Within PBEsol, Nb4C3 [R3m] is found to have a mean density of states in a window of roughly ±0.2 eV centred on EF of 0.449 states/eV per atom. Within rVV10, monoclinic BiSbTe3 [#10] (at a pressure of 1.5 GPa) (remark: without LO-TO splitting) is found to have a top zone-centre optical mode of 150 cm-1. When BiSbTe3 (alloy, R-3m) at ambient pressure is measured, the highest zone-centre phonon is 155.5 cm⁻¹ (Raman). Within HSE06, monoclinic CaAs2 [#11] (remark: doubtful: differences from other cells or methods may come from unequal k-meshes, smearings or other settings; without LO-TO splitting) is found to have a top zone-centre optical mode of 263 cm-1. Within HSEsol, CrB-type YGe [Cmcm] (remark: without LO-TO splitting) is found to have a top zone-centre optical mode of 219 cm-1. LaAgSb [P63/mmc] was studied in WC, where its calculated electronic band gap equals 0.00 eV. Within PBEsol, monoclinic Ag3TiF7 [#8] (remark: without LO-TO splitting) is found to have a top zone-centre optical mode of 543 cm-1. Within MACE-MPA-0 (machine-learned potential), monoclinic Sr3Mg2CoO6 [#5] is found to have an incompressibility of 82 GPa. Within MACE-MPA-0 (machine-learned potential), tetragonal W8AlC3 [#89] is found to have an E_f of 0.32 eV/atom. Within PBEsol, MgSO4 [Cmcm] is found to have a calculated electronic band gap of 5.61 eV. In2Ga2BAs5 [I-4m2] (+4.5% uniaxial strain along [110], other dimensions held) was studied in PET-OMAD-S (machine-learned potential), where its lowest optical-branch frequency at the BZ center (negative for an imaginary mode) equals 45.24 cm-1. Within vdW-DF-C09, layered perovskite Sr2TiO4 (under +1.5% shear between [001] and [110]) is found to have a strain-induced change in total energy of 0.683 meV atom⁻¹ and a shearing stress of 1.091 GPa. BaPdNiSi [R3m] was studied in r2SCAN+rVV10, where its E_f equals -0.55 eV/atom. rhombohedral HfNiSi4 [#166] was studied in PBEsol, where its elastic modulus C44 equals 94.64 GPa, its direction-averaged ωp equals 3.492 eV, its c-axis Drude plasma frequency equals 4.111 eV, its direction-averaged ρλ equals 19.90 10⁻¹⁶ Ω m², its Hill-averaged Poisson ratio equals 0.284 and its aggregate compressional wave velocity VP equals 6.139 km/s. monoclinic Zn2SnGe2O8 [#12] was studied in r2SCAN, where its E_f equals -1.70 eV/atom. Within r2SCAN, IrAl5 [Pmmm] is found to have a mean density of states in a window of roughly ±0.2 eV centred on EF of 0.344 states/eV per atom. Within LDA, wurtzite GaAs [P63mc] (+2.25% shear strain between [0001] and [11-20]) is found to have a lowest optical-branch frequency at the BZ center (negative for an imaginary mode) of 53.93 cm-1. chalcopyrite-type ZnSiP2 (-1% strain applied along the [110] axis) was studied in PET-OMat-S (machine-learned potential), where its mean atomic volume equals 19.2 Å³/atom. tetragonal Ba5Bi2OSe [#123] was studied in r2SCAN, where its hole eff. mass (directional harmonic avg.) equals 0.236 mₑ. tetragonal RbMgSb [#129] was studied in r2SCAN, where its lattice constant a equals 4.890 Å, its cell parameter along the c axis equals 8.568 Å, its density ρ equals 3.753 g/cm³, its mean nearest-neighbour (NN) spacing equals 3.198 Å, its smallest first-neighbour distance of antimony equals 2.931 Å and its longest Sb–X distance (X = first-shell neighbor) equals 2.931 Å. monoclinic Ca3NbVO8 [#8] was studied in HSE06, where its density ρ equals 3.573 g/cm³, its mean nearest-neighbour (NN) spacing equals 1.881 Å, its lattice constant a equals 10.39 Å, its cell parameter along the b axis equals 5.712 Å, its cell parameter along the c axis equals 6.693 Å and its conventional unit cell angle β equals 113.4 °. rock-salt NbC [Fm-3m] (-1% biaxial strain in the (110) plane) was studied in PBEsol, where its intrinsic resistivity at 300 K equals 16.7 μΩ cm. Measurements on unstrained NbC (cubic, Fm-3m) find a resistivity of 51.1 μΩ cm. Within DD-RSH-CAM, cubic AgInC4N4 [#215] is found to have a calculated electronic band gap of 9.18 eV. Within r2SCAN, monoclinic LuFCl2 [#15] (remark: without LO-TO splitting) is found to have a top zone-centre optical mode of 483 cm-1. Within r2SCAN, hexagonal WCoGe [#186] (using the NbCoGe cell parameters) is found to have a calculated electronic band gap of 0.00 eV. Within r2SCAN, cubic YInF6 [#225] is found to have an E_f of -3.60 eV/atom. Al2B3N5 [I-4m2] (at 8 GPa) was studied in LDA, where its mean atomic volume equals 7.2 Å³/atom. trigonal CsKSeS [#156] was studied in rMS-RPBEl, where its hole eff. mass (directional harmonic avg.) equals 3.665 mₑ. Within PET-OMat-S (machine-learned potential), tetragonal BeAg2TiS4 [#121] (-3% strain applied along the [100] axis) is found to have a strain-induced change in total energy of 2.105 meV atom⁻¹ and a stress along the uniaxial loading direction (positive for tension) of -1.094 GPa. Heusler ZrRu2Sn (under biaxial strain of +1% in the (001) plane) was studied in rev-vdW-DF2, where its mean density of states in a window of roughly ±0.2 eV centred on EF equals 0.116 states/eV per atom, its strain-induced change in total energy equals 3.770 meV atom⁻¹ and its mean in-plane stress σ∥ (positive = tensile) equals 3.488 GPa. Within PBEsol, triclinic BaB2SiS6 [#1] is found to have a mean atomic volume of 18.6 Å³/atom. Within PET-OMAD-S (machine-learned potential), monoclinic BeZnCd4Te6 [#8] is found to have a mean atomic volume of 30.7 Å³/atom. tetragonal BaAl2S4 [#97] was studied in PBEsol, where its elastic modulus C33 equals 106.6 GPa, its elastic modulus C44 equals 21.16 GPa, its Hill-averaged Poisson ratio equals 0.257, its aggregate compressional wave velocity VP equals 4.587 km/s, its vt (polycrystal) equals 2.622 km/s and its Debye temperature (elastic) equals 297.4 K.